Computed values

At the DFT (PBEsol) level, ZnNbVO6 in Cm shows a calculated smallest direct gap of 2.353 eV. According to r²SCAN+D3(BJ), C3H9ClSn in P2_1/m, monoclinic (under 2 GPa) (remark: doubtful) has a hole effective mass m_h* harmonically averaged over directions of 2.233 m_e. According to MACE-MPA-0 (machine-learned potential), ScBiRu2O6 in C2/m has a formation energy of -1.32 eV/atom. At the r2SCAN meta-GGA level, Fe3CoN4 in P-43m, cubic (+0.5% equibiaxial strain in (001)) shows an electronic density of states near the Fermi level (within about 0.2 eV) of 0.434 states/eV per atom, an energy relative to the unstrained structure of 0.428 meV per atom and a mean in-plane stress (negative in compression) of 1.546 GPa. At the r²SCAN+rVV10 level, W2CrSe4Te2 in P3m1 shows a formation energy of -0.38 eV/atom. At the PBEsol+DMFT level, FePbGe in Ima2, orthorhombic (using the FeSnPb cell parameters) shows a maximum PM-phase persistent d-shell moment of 1.913 μ_B, a largest instantaneous d-electron local moment of 2.394 μ_B and a m*/m_band of 4.999. According to r2SCAN meta-GGA, Ni2InCuSn4 in P-3m1, trigonal has a bulk modulus K of 87 GPa. According to HSE06 hybrid DFT, BSiSbN4 in R3 has a calculated bandgap of 4.03 eV. At the DFT (PBEsol) level, ZrPdCuIn in F-43m shows an electronic density of states near the Fermi level (within about 0.4 eV) of 0.422 states/eV per atom. At the EAM (force field) level, Pt7Pd2 in P-31m, trigonal shows a bulk modulus K of 281 GPa. According to DFT-LDA, CuAl2-type AgIn2 (uniaxially strained by -1.5% along [001]) (remark: doubtful: the k-mesh, or the interpolation on it, may be too coarse) has an energy relative to the unstrained structure of 0.877 meV per atom and an axial stress under uniaxial loading (tensile positive) of -0.688 GPa. According to SCAN, AgCd in Pm-3m (+2.25% biaxial strain in the (001) plane) (remark: doubtful) has an energy relative to the unstrained structure of -0.081 meV per atom. At the HSE06+D3 level, ZrAs2O6F2 in P-3m1 (-2.4% uniaxial strain along [0001]) shows a mean atomic volume of 15.2 A^3/atom. At the DFT-LDA level, ordered Ge0.875Si0.125C in R3m, rhombohedral (under 1 GPa) shows an electronic density of states near the Fermi level (within about 0.4 eV) of 0.153 states/eV per atom. According to r2SCAN meta-GGA, Hf4Mn2Ir4NiPtAl4 in I-42m, tetragonal has an electronic density of states near the Fermi level (within about 0.4 eV) of 0.400 states/eV per atom. According to DFT (PBEsol), MgAg2TeSe4 in Cmmm, orthorhombic has a mean atomic volume of 21.7 A^3/atom. At the r²SCAN+rVV10 level, Ta2Ni12Si7 in P-3, trigonal shows a calculated bandgap of 0.00 eV. According to DFT (PBEsol), CaPdGa2Ge in I4mm, tetragonal has a formation energy of -0.63 eV/atom. At the DFT (PBEsol) level, ZrNb4Co in P4/mmm, tetragonal shows a calculated bandgap of 0.00 eV. According to PET-MAD-S 1.6 (machine-learned potential), RaBi2O6 in P-31m, trigonal has a c44 of 38.79 GPa, a Poisson's ratio (Hill) of 0.268, a longitudinal wave velocity of the polycrystalline aggregate of 3.950 km/s, an isotropic aggregate V_S of 2.225 km/s and a θ_D from elastic constants of 282.4 K. According to PET-OMat-S (machine-learned potential), ordered Mg0.25Cd0.75Te in P-43m, cubic has a longitudinal wave velocity of the polycrystalline aggregate of 3.192 km/s, an isotropic aggregate V_S of 1.568 km/s and a θ_D from elastic constants of 159.0 K. According to MS2, VPt in P4/nmm has an electronic density of states near the Fermi level (within about 0.2 eV) of 0.798 states/eV per atom and an avg. Fermi velocity v_F of 3.768 10⁵ m/s. At the r2SCAN meta-GGA level, MnFe5GeGa in Amm2 (+1.5% uniaxial strain along [010], other dimensions held) shows an electronic density of states near the Fermi level (within about 0.2 eV) of 0.598 states/eV per atom, a spin polarisation in the vicinity of the Fermi level of -30.08 % and a largest on-site spin moment of 2.830 μ_B. According to HSE06 hybrid DFT, Fe2Mg2OTe3 in P-4m2, tetragonal (up-up-down-down spin configuration) has a net spin moment of 0.00 Bohr magnetons per atom. According to DFT (PBEsol), K6H2ClF3 in Cm, monoclinic (remark: doubtful) has a hole effective mass m_h* harmonically averaged over directions of 5.613 m_e. According to SevenNet-l3i5 (machine-learned potential), InSb in P63/mmc (on the lattice of InAs) has a G_Hill of 8.43 GPa, a polycrystalline Young's modulus (Hill) of 24.68 GPa, a c11 of 115.0 GPa, a c12 of 113.6 GPa, a c13 of 123.7 GPa and a c33 of 154.4 GPa. When unstrained InSb (F-43m) is measured, the shear modulus is 22.1 GPa (isotropic average of measured elastic constants). When unstrained InSb (zincblende, F-43m) is measured, the Young's modulus is 61.9 GPa (isotropic polycrystal average). At the PET-OMat-S (machine-learned potential) level, Sn2Cd4Se3Te3 in Cm shows a mean atomic volume of 34.4 A^3/atom. According to PET-MAD-S 1.6 (machine-learned potential), Rh7Al in Fm-3m, cubic has a wavenumber of the lowest-lying optical phonon at the Brillouin zone centre (negative if imaginary) of 102.6 cm^-1. At the SOGGA11 level, TlSeO2F in P21/m (on the lattice of KSeO2F) shows a hole effective mass m_h* harmonically averaged over directions of 1.654 m_e. According to DFT (PBEsol), MgHg2Zn2Se5 in C222_1, orthorhombic has a formation energy of -0.57 eV/atom. According to PET-OMAD-S+D3(BJ) (machine-learned potential), hexagonal K3Bi in P63/mmc (at 4 GPa) (remark: without LO-TO splitting) has a highest Γ-point phonon frequency of 183 cm^-1. According to HSE06 hybrid DFT, Cs2HfF4Br2 in C2/m, monoclinic (+3% equibiaxial strain in (001)) has a calculated smallest direct gap of 6.265 eV.